PBEsol predicts that CoNiPtCu4 (C2/c) has an atomic volume of 11.7 Å3/atom.

PBEsol gives silicon dioxide (I4$_{1}$/amd) an atomic volume of 8.6 Å3/atom. Experiment gives SiO2 (P3221) a volume of 12.57 Å³/atom (diffraction).